Sr₂ZrPbO₆ (P4/mmm) / AM05 / computed smallest direct gap: 1.243 eV
K₂RbBiCl₆ (Fm3̄m), pressurized to 1.5 GPa / HSE / computed smallest direct gap: 4.920 eV
cubic barium chloride (Fm3̄m) / PBE0@PBE / computed smallest direct gap: 7.632 eV
strontium magnesium tungstate (I4/m), biaxially strained by -1% in the (001) plane / PBE0 / computed smallest direct gap: 5.179 eV; vs observed: unstrained Sr2MgWO6 (I4/m): optical gap = 3.6 eV (at room temperature, from the onset of optical absorption)
2H-silicon carbide (P6₃mc), hexagonal wurtzite as starting point / PBE0+D3(BJ)-ATM / computed smallest direct gap: 5.794 eV; vs observed: SiC (cubic, F-43m): smallest direct gap = 6.0 eV (300 K)
InGaAl2O6 (R3), -3.6% biaxial strain in the (0001) plane, other dimensions held / GW (G₀W₀@PBE) / computed smallest direct gap: 5.633 eV
Zn₂SnSiO₆ (R3) / GW (G₀W₀@PBEsol) / computed smallest direct gap: 4.328 eV
4H-ZnSe (P63mc) / HSE06@PBE / computed smallest direct gap: 2.132 eV; vs observed: ZnSe (zincblende, F-43m): band gap = 2.71 eV (300 K)